Simulation summary

Mn2AsPSe6, two-dimensional (2D) nanosheet, using the Mn2AsPS6 cell parameters by r2SCAN+rVV10 (remark: doubtful: a control may not isolate what it is meant to, or may not be quite as described) → theoretical band gap 0.00 eV
monoclinic Pt2Ni2GeSi3 in Pm, (100) plane strained biaxially by -1% by MACE-MPA-0 (machine-learned potential) → V/N 14.0 Å3/atom
hexagonal silicon dioxide in P6222, (0001) plane strained biaxially by -2% by PET-OMAD-S (machine-learned potential) → V/N 13.6 Å3/atom; vs experimental value: unstrained SiO2 (P6222): volume = 13.23 Å³/atom (diffraction)
monoclinic ordered W0.5Mo0.5Te2 in Cm, (100) plane strained biaxially by +2% by DFT (LDA) → theoretical band gap 0.58 eV
Pb2TiSnO6 in Fm-3m, +3% uniaxial strain along [001] by DFT-PBE → density 8.382 g/cm3, average nearest-neighbor distance ⟨dNN⟩ 2.158 angstrom, d_min(Sn–first shell) 2.059 angstrom, d_max from Sn to its first coordination shell 2.125 angstrom, mean transverse normal strain -0.815 %
Rb2AgNiF6 in Fm-3m by PBE+U → ΔEf -2.37 eV/atom
trigonal FePtNi in P3m1 by DFT-PBEsol → net spin moment 1.24 μ_B/atom
zinc-blende tin monocarbide in F-43m by GW (G0W0@PBE) → theoretical band gap 1.33 eV
SnGeBi4Te8, sheet, +1.2% biaxial strain in its plane by DFT-PBE → theoretical band gap 0.59 eV
monoclinic ordered Hf0.5Zr0.5Se2 in P21/m, -3% axial strain in the [100] direction by GLLB-SC → average electron effective mass 0.41 m_0
tetragonal caesium silver indium bromide in P4/mmm by DFT-PBEsol → ΔEf -1.26 eV/atom
trigonal Rb2PtGe2 in P-3m1 by DFT-PBE → V/N 43.7 Å3/atom
tetragonal ordered Hf0.75Zr0.25O2 in P-42m by DFT (LDA) (remark: doubtful: it includes the strain energy of another functional's geometry) → energy difference ΔE with respect to the Amm2 ordered configuration 0.029 meV/atom
orthorhombic Sr2SnTiO6 in Pmm2 by PBE0 → theoretical minimum direct band gap 4.928 eV
hexagonal NbVN2 in P-6, (0001) plane strained biaxially by -1.5% by DFT-PBEsol → (0001) out-of-plane strain 0.533 %
trigonal Cu2ScAlO4 in P-3m1 by DFT-PBE → lowest zone-center optical phonon frequency (negative if imaginary) 56.80 cm⁻¹, mean electronic dielectric constant ε∞ 5.713, static refractive index n(0) averaged over directions 2.390, optical birefringence (extraordinary minus ordinary) -0.221
trigonal Ge6Si5C in P3m1, (11-20) plane strained biaxially by -0.8% by DFT-PBEsol → unit cell dimension a 3.784 angstrom, length of lattice vector c 18.76 angstrom, density 4.172 g/cm3, average nearest-neighbor distance ⟨dNN⟩ 2.281 angstrom, d_min(C–first shell) 2.004 angstrom, d_max from C to its first coordination shell 2.268 angstrom
trigonal Al3P2As in P-3m1 by DFT-r2SCAN → theoretical band gap 0.00 eV
tetragonal diplatinum silicide, +0.5% axial strain in the [001] direction by DFT (LDA) → V/N 15.1 Å3/atom; vs experimental value: unstrained Pt2Si (I4/mmm): volume = 15.49 Å³/atom (diffraction)
β-manganese(IV) oxide in P42/mnm by DFT-PBEsol (remark: not the ground state) → ΔEf -1.74 eV/atom; vs experimental value: formation enthalpy = -520.03 kJ/mol (pyrolusite, 298 K)
monoclinic TaWSi4 in C2/m, (010) plane strained biaxially by -1.2% by DFT-PBE → density of electronic states g(E) within roughly 0.2 eV on either side of the Fermi level 0.226 states/eV per atom, strain energy Es 5.666 meV/atom, mean biaxial stress (tension positive) -5.191 GPa
cubic ordered In0.75Ga0.25P in P-43m by PET-OMat-S (machine-learned potential) → calculated Vickers hardness (empirical relation) 5.033 GPa, aggregate compressional wave velocity VP 4.887 km/s, aggregate shear-wave velocity VS 2.729 km/s, θD from elastic constants 309.5 K
tantalum(IV) sulfide, two-dimensional (2D) nanosheet by DFT-PBE → average nearest-neighbor distance ⟨dNN⟩ 2.484 angstrom, vertical distance between the top and bottom atoms 3.131 angstrom, unit cell dimension a 3.340 angstrom, average S-site bond length (3 nearest neighbors) 2.484 angstrom
monoclinic Ga2Al2PSb3 in Pm by DFT-PBEsol → V/N 26.6 Å3/atom
Zr2TiNiSi4 in Pm, -1% biaxial strain in the (010) plane by DFT-PBEsol → V/N 15.4 Å3/atom
pyrite-type SnO2 in Pa-3 by PET-OMat-S (machine-learned potential) (remark: without LO-TO splitting) → maximum zone-center phonon frequency (no LO-TO splitting) 608 cm⁻¹; vs experimental value: SnO2 (rutile, P42/mnm): highest zone-centre phonon = 779.2 cm⁻¹ (powder, Raman)
tetragonal cadmium tin nitride in P-4m2 by DFT-PBE → V/N 16.1 Å3/atom
monoclinic Al2NP in Cm by DFT-PBEsol (remark: doubtful: the result may have an error that comes from the set-up or the analysis) → average first-shell bond length around the Al site 2.090 angstrom
gallium monosulfide, two-dimensional (2D) nanosheet by DFT-PBE (remark: doubtful) → CBM depth below vacuum 3.82 eV
HfPd4AuZn2 in R-3m by r2SCAN+SOC → density of electronic states g(E) within roughly 0.2 eV on either side of the Fermi level 0.470 states/eV per atom
tetragonal ordered CsCl0.8I0.2 in P4/mmm by GW (G0W0@PBE) → theoretical band gap 6.32 eV
rhombohedral Li8PtO6 in R-3, 10 GPa by DFT-PBEsol → unit cell dimension a 5.274 angstrom, length of lattice vector c 14.47 angstrom, density 4.952 g/cm3, average nearest-neighbor distance ⟨dNN⟩ 1.857 angstrom, d_min(O–first shell) 1.808 angstrom, d_max from O to its first coordination shell 2.233 angstrom; vs experimental value: Li8PtO6 (R-3) at ambient pressure: a = 5.415, c = 15.014 Å (X-ray diffraction)